Q: What does MEAM (force field) give for MoPt in Pmma (-2.4% biaxial strain in the (010) plane)?
A: The strain energy per atom is 32.39 meV per atom and the average in-plane normal stress (+ tensile, − compressive) is -15.85 GPa.

Q: What does r2SCAN give for ordered Sn₀.₂₅Si₀.₇₅ in Pmma?
A: The a-axis length is 3.993 angstrom, the unit cell dimension b is 4.047 angstrom, the unit-cell edge length c is 11.53 angstrom, the density is 3.617 g/cc, the avg. NN distance r_NN is 2.430 angstrom and the shortest center-to-vertex distance in the Si coordination polyhedron is 2.387 angstrom.

Task: estimate the PBEsol result for Sr2CaRuS6 in I4/m.
Answer: incompressibility 71 GPa

Q: What does HSE06 give for TaNbVN₃ in Amm2?
A: The calculated E_g is 0.00 eV.

Task: estimate the TM result for Sr₃YO in Pm3̄m.
Answer: formation energy from the elements -0.81 eV/atom

Experiment gives CaZrSi2O7 (C2) a density of 3.624 g/cm³ (gittinsite, calculated from cell, X-ray) and a = 6.852 Å (single crystal, single-crystal X-ray diffraction, on the paper's own axes).
Task: estimate the r2SCAN result for gittinsite (CaZrSi₂O₇).
Answer: density 3.638 g/cc, avg. NN distance r_NN 1.725 angstrom, a-axis length 6.855 angstrom, unit cell dimension b 8.678 angstrom, unit-cell edge length c 4.690 angstrom and cell angle beta (conventional cell) 101.5 °

Task: estimate the HSE06 result for CdIr2Sn2 in P-3m1 (remark: without LO-TO splitting).
Answer: highest Γ-point phonon frequency 199 1/cm

Q: What does HSE06 give for In₂TeMoO₈ in Cmmm (remark: doubtful)?
A: The calculated E_g is 1.35 eV.

Q: What does r2SCAN+SOC give for Ca2AuPd in P4/mmm?
A: The density of states within about 0.2 eV of the Fermi energy is 0.437 states/eV per atom and the ⟨v_F⟩ is 6.396 10⁵ m/s.

Task: estimate the HISS result for CaAg₃Ga₂ in Cmmm (under biaxial strain of +1% in the (001) plane).
Answer: volume 20.2 A^3/atom

Q: What does HSE06 give for MgLaCu in P4/nmm?
A: The volume is 24.6 A^3/atom.

Q: What does r2SCAN give for BeSnSSe in P3m1 (remark: doubtful: it relaxed to a cell whose proportions differ from the given one's by over 8%)?
A: The volume is 26.6 A^3/atom.